Computed values

Sn$_5$C$_2$Ge$_3$ (space group I-4m2); PBE; volume: 24.5 Å³/atom
NiIr$_3$Ge$_2$Si$_2$ (space group Pm); PBEsol; volume: 14.3 Å³/atom
rock-salt AlSb (space group Fm-3m); SevenNet-0 (machine-learned potential); volume: 23.8 Å³/atom; vs measured: AlSb (F-43m): volume 28.86 Å³/atom (diffraction)
InAl4P3As2 (space group R3m), +0.8% biaxial strain in the (0001) plane; GFN1-xTB (tight binding); volume: 22.7 Å³/atom
ZnSiPBi (space group R3m), at 0.5 gigapascals; AM05; volume: 24.3 Å³/atom
GeSi$_3$O$_8$ (space group C2/m), biaxial ε$_∥$ = -1%, (100) plane; CHGNet 0.3.0 (machine-learned potential); volume: 8.4 Å³/atom
Zn$_3$Se$_2$S (space group Imm2); PET-OMAD-S (machine-learned potential); volume: 21.3 Å³/atom
Ni$_2$PAs (space group Amm2); PBE; volume: 13.7 Å³/atom